NaCl-type zinc sulphide was studied in PBEsol, where its ρ equals 5.113 g/cm3, its average distance from each atom to its closest neighbor equals 2.510 Å, its lattice parameter a equals 5.021 Å and its smallest separation between any zinc atom and another atom equals 2.510 Å. In the lab, ZnS (phase not stated) shows a density of 4.08 g/cm³ (CVD material). Within PBEsol, trigonal SnCSi₂Te₈ in P3m1 is found to have a ρ of 3.163 g/cm3, an average distance from each atom to its closest neighbor of 2.426 Å, a lattice parameter a of 7.084 Å, a c lattice constant of 14.59 Å and a mean distance between the Te site and its first-shell neighbors of 2.434 Å. L12 Fe₃Pd (ferromagnetic (111) sheets with alternating magnetization) was studied in PBE, where its ρ equals 9.012 g/cm3 and its average distance from each atom to its closest neighbor equals 2.598 Å. Within PBEsol, rhombohedral HgPbSeTe in R3m is found to have a ρ of 9.191 g/cm3, an average distance from each atom to its closest neighbor of 2.967 Å, a lattice parameter a of 4.312 Å, a c lattice constant of 20.68 Å and an average distance from the Hg site to its 6 nearest neighbors of 2.963 Å. cubic Ti₄TaSc in F-43m was studied in PBE, where its ρ equals 6.116 g/cm3, its average distance from each atom to its closest neighbor equals 2.846 Å, its lattice parameter a equals 7.682 Å and its average distance from the Ti site to its 6 nearest neighbors equals 2.716 Å. Within r2SCAN, calcite-type aluminum orthoborate is found to have a ρ of 3.600 g/cm3, an average distance from each atom to its closest neighbor of 1.487 Å, a lattice parameter a of 4.465 Å, a c lattice constant of 13.75 Å and an average distance from the Al site to its 6 nearest neighbors of 1.925 Å. In experiments on AlBO3 (R-3c), a = 4.464, c = 13.745 Å (diffraction). fluorite-type cobalt disilicide in Fm-3m (biaxial ε∥ = -0.8%, (001) plane) was studied in PBEsol, where its ρ equals 5.129 g/cm3, its average distance from each atom to its closest neighbor equals 2.296 Å, its minimum first-shell distance around Co equals 2.296 Å, its maximum first-shell Co–neighbour separation r_max equals 2.296 Å and its lattice strain perpendicular to the (001) planes equals 1.004 %. Experimentally, unstrained CoSi2 (cubic, Fm-3m) has a density of 4.94 g/cm³ (theoretical density). hexagonal scandium mononitride (ScN) in P6₃/mmc was studied in LDA, where its ρ equals 3.801 g/cm3, its average distance from each atom to its closest neighbor equals 2.117 Å, its lattice parameter a equals 3.667 Å, its c lattice constant equals 4.423 Å and its average distance from the Sc site to its 4 nearest neighbors equals 2.141 Å. Measurements on ScN (cubic, Fm-3m) find a density of 4.21 g/cm³ (theoretical density). Within PBEsol, EuSnO2S in P4/mmm is found to have a ρ of 6.584 g/cm3, an average distance from each atom to its closest neighbor of 2.312 Å, a lattice parameter a of 4.099 Å, a c lattice constant of 5.024 Å and an average distance from the Sn site to its 4 nearest neighbors of 2.050 Å. orthorhombic Hg₂GeSe₄ in Ama2 was studied in LDA, where its ρ equals 7.212 g/cm3, its average distance from each atom to its closest neighbor equals 2.467 Å, its lattice parameter a equals 7.897 Å, its b-axis lattice constant equals 7.865 Å and its c lattice constant equals 11.71 Å. In experiments on Hg2GeSe4 (tetragonal, low-temperature modification, I-4), the density is 7.09 g/cm³ (direct experimental density, not X-ray). Within PBEsol, Sr2Cu3O4Cl2 in I4/mmm is found to have a ρ of 4.468 g/cm3, an average distance from each atom to its closest neighbor of 2.248 Å, a lattice parameter a of 5.420 Å, a c lattice constant of 12.67 Å and an average distance from the Cl site to its 6 nearest neighbors of 3.090 Å. Experiment gives it a = 5.457, c = 12.52 Å. Within LDA, cubic manganese(II) sulfide (MnS) in Fm-3m is found to have a ρ of 5.230 g/cm3, an average distance from each atom to its closest neighbor of 2.399 Å, a lattice parameter a of 4.798 Å and an average distance from the S site to its 6 nearest neighbors of 2.399 Å. When MnS (alabandite, Fm-3m) is measured, the density is 4.0546 g/cm³ (X-ray).